We ran r2SCAN+rVV10 on tetragonal Hf2TiRh (P4/mmm) (remark: doubtful: it includes the strain energy of another functional's geometry) and found that its ΔE_f is -0.45 eV atom⁻¹.
We ran HSEsol on tetragonal AgCuMgSiTe4 (I-4) and found that its calculated band gap is 1.55 eV.
We ran PBEsol on beta-cristobalite-type GeO2 (I-42d) and found that its cell volume per atom is 16.0 Å3/atom. In the lab, GeO2 (P42/mnm) shows a volume of 9.26 Å³/atom (diffraction).
We ran vdW-DF3-opt1 on tetragonal MgZn2SbS4 (I-42m) and found that its DOS near E_F (about ±0.2 eV) is 0.723 states/eV per atom.
We ran r2SCAN+D3(BJ)-ATM on tetragonal BeAg2GeO4 (I-4) and found that its cell volume per atom is 11.7 Å3/atom.
We ran PBEsol on MgPt2Ni (Cmmm) and found that its K_0 is 189 GPa.
When LaBS3 (C2/m) is calculated with B3LYP+SOC, the calculated band gap is 3.34 eV. As measured, LaBS3 (Pna21) has a band gap of 2.9 eV (powder, diffuse reflectance).
We ran PET-OMAD-S+D3(BJ) (machine-learned potential) on orthorhombic MgHgZn2O4 (Pmm2) and found that its arithmetic mean of the Voigt and Reuss shear moduli is 23.95 GPa, its VRH Young's modulus is 67.61 GPa, its VRH Poisson's ratio is 0.412, its isotropic aggregate V_P is 4.827 km s⁻¹, its transverse sound velocity v_t of the polycrystalline aggregate is 1.871 km s⁻¹ and its θ_D^el is 270.4 K.